DFT results

compound	space group	case	functional	remark	result	experiment
Nb₅PS₄	P6̄m2	spin-orbit: if heavy	r2SCAN meta-GGA	-	phonon-limited resistivity at room temperature along the most conductive direction (r2SCAN, with any spin-orbit correction) 17.18 μΩ·cm; resistivity anisotropy ρ_max/ρ_min (r2SCAN, with any spin-orbit correction) 1.40; phonon contribution to the electrical resistivity at 77 K (Ziman formula) 2.20 μΩ·cm; relative increase in electron-phonon resistivity with temperature at room temperature in r²SCAN (spin-orbit correction included, if any) 0.397 % per K; Drude relaxation time at room temperature (r2SCAN, with any spin-orbit correction) 9.5 fs; plasma frequency (r2SCAN, with any SOC correction) 4.92 eV	-
InSnSe₃	R3̄	-	HSE06+D3	with a line 89% as strong at 155 cm⁻¹	HSE06 Raman shift of the most intense line 182 cm^-1	-
IrTe₂	C2/m	-	vdW-DF-cx	-	mass per unit volume 10.34 g/cm³; energy relative to the most stable decomposition products 15 meV per atom; total DOS at the Fermi energy 0.32 per eV per atom	IrTe2 (P-3m1): density = 10.3 g/cm³ (X-ray density)
Zn₂TiGeN₄	Pc	(010) surface	r2SCAN meta-GGA	-	surface formation energy 1.64 J/m²	-
Cs2Cd3Te4	Ibam	-	r2SCAN meta-GGA	-	mass per unit volume 5.21 g/cm³; energy relative to the most stable decomposition products -26 meV per atom; atomization energy per atom 2.41 eV per atom	Cs2Cd3Te4 (phase not stated): density = 5.54 g/cm³
Ag₂CdGeTe₃Se	Cm	-	r2SCAN meta-GGA	-	r2SCAN electron-phonon coupling constant λ at a doping of 0.1 holes per atom 0.33; r2SCAN ωln for hole doping of 0.1 per atom 5.7 meV; anisotropic Tc at a doping of 0.1 holes per atom (r2SCAN) 0.0 K; r2SCAN superconducting transition temperature at a doping of 0.1 holes per atom 0.0 K	-
W6O15N	Pmma	-	r²SCAN, for the best-conducting or the mean polarisation	-	first plasmon energy Ep (best-conducting or mean polarisation) 2.30 eV	-
Hf₃S₄	Pnnm	-	Boltzmann transport in two models of scattering (r²SCAN's bands fitted to HSE06's, with spin-orbit coupling)	-	two-signed Seebeck coefficient at room temperature 2 uV/K	-
Sr₃LaFe₂Mo₂O₁₂	P4̄	wavelength: 633, thickness: 10	r2SCAN meta-GGA	-	redness (a*) -8; b* value -7; CIELAB chroma 10; solar absorptance of a flat surface 71 %; daylight transmittance at a film thickness of 10 nm 93 %; energy width of the hyperbolic regime 0.00 eV	-
Cu5NiGa2S8	I-4m2	-	r2SCAN meta-GGA	-	mass per unit volume 4.48 g/cm³; energy relative to the most stable decomposition products 16 meV per atom; atomization energy per atom 3.86 eV per atom; total DOS at the Fermi energy 0.60 per eV per atom	-
HgW₂Se₄	P3̄m1	-	r²SCAN+rVV10	-	calculated smallest valence-to-conduction band separation at the same k-point 1.03 eV	-
GaGe₈As	Imm2	-	r2SCAN meta-GGA	-	mass per unit volume 5.26 g/cm³; energy relative to the most stable decomposition products 33 meV per atom; atomization energy per atom 3.73 eV per atom	-
Cs2LuGaO4	P1	(010) surface	r2SCAN meta-GGA	-	surface formation energy 0.72 J/m²	-
SrNb2N4	P21/m	-	HSE06 hybrid DFT	-	calculated energy band gap 2.93 eV	-
Mg₂GeSe₃	Imm2	-	r²SCAN+rVV10	-	mass per unit volume 4.70 g/cm³; energy relative to the most stable decomposition products 62 meV per atom; atomization energy per atom 3.64 eV per atom	-
Sc₂GaAl₅	Pmmm	-	r2SCAN meta-GGA	-	phonon-limited resistivity at room temperature along the most conductive direction (r2SCAN, with any spin-orbit correction) 7.19 μΩ·cm	-
MnZnAl₂Sb₂Te₂	R3m	-	r²SCAN+rVV10	-	G-modulus 23 GPa; elastic modulus (E) 60 GPa	-
Na₅(CN₂)₂(N₃)	I4/mmm	-	r2SCAN meta-GGA	-	electronic contribution to the dielectric constant 2.70; lowest optical phonon frequency 95 cm^-1; frequency of the highest optical mode at the Γ point (LO–TO splitting included) 2215 cm^-1; Pekar factor 1/ε∞ − 1/ε_0 0.220	-
SrW4C4	I4/m	(130) surface	r2SCAN meta-GGA	-	E_vac − EF 3.65 eV	-
ZrAsTe	P4/nmm	-	optB86b-vdW	-	formation energy -0.88 eV per atom	-
SbNOF₆	P2₁	-	the Bethe-Salpeter equation for an X-ray absorption spectrum (on r²SCAN's bands)	-	BSE-calculated cross-section σ at the first peak of the oxygen K-edge NEXAFS spectrum 9.64 Mb	-
YSbSe	P4/nmm	spin-orbit: if heavy	the bands' velocities (r²SCAN, with PBEsol's spin-orbit correction)	-	plasma frequency (r2SCAN, with any SOC correction) 4.43 eV	-
WFe₇Al₁₂Si₁₀	R3	-	r2SCAN meta-GGA	-	volume per atom 13.6 Å³ per atom	-
In2S	P-3m1	-	DFT (PBEsol)	-	mass per unit volume 5.30 g/cm³; energy relative to the most stable decomposition products 74 meV per atom; total DOS at the Fermi energy 0.10 per eV per atom	In2S (phase not stated): density = 5.87 g/cm³
LiNdO2	P21/c	-	r²SCAN+rVV10	-	formation energy -3.06 eV per atom	-
CoAl₃	P6₃/mmc	(0001) surface, spin-restricted	r2SCAN meta-GGA	-	surface formation energy 1.71 J/m²	-
Na₅SrNbP₄	Cmc2₁	temperature: 300	derived from AMSET without the carriers' screening of phonons (r²SCAN's bands fitted to HSE06's, with spin-orbit coupling), and from the phonons' Boltzmann equation (r²SCAN)	-	ZT_max (p-type, T = 900 K, κph scaled from 300 K) 0.28	-
BaTa₆O₁₆	Amm2	-	r²SCANh	-	electronic contribution to the dielectric constant 4.74; frequency of the lowest Γ-point optical mode -57 cm^-1; frequency of the highest optical mode at the Γ point (LO–TO splitting included) 969 cm^-1	-
ScZrP₂	P4/mmm	(110) surface	r2SCAN meta-GGA	-	surface formation energy 0.81 J/m²	-
Zn2SiO4-III	Pnma	-	r2SCAN meta-GGA	-	bulk elastic modulus 87 GPa	-
TiO₂	Pmmn	-	r2SCAN meta-GGA	-	volume per atom 11.4 Å³ per atom	TiO2 (P42/mnm): volume = 10.41 Å³/atom (diffraction)
K₂MgGa₃F₁₂	Pn3̄m	-	r²SCAN, from the Fermi surface	-	mean plasma frequency 2.43 eV	-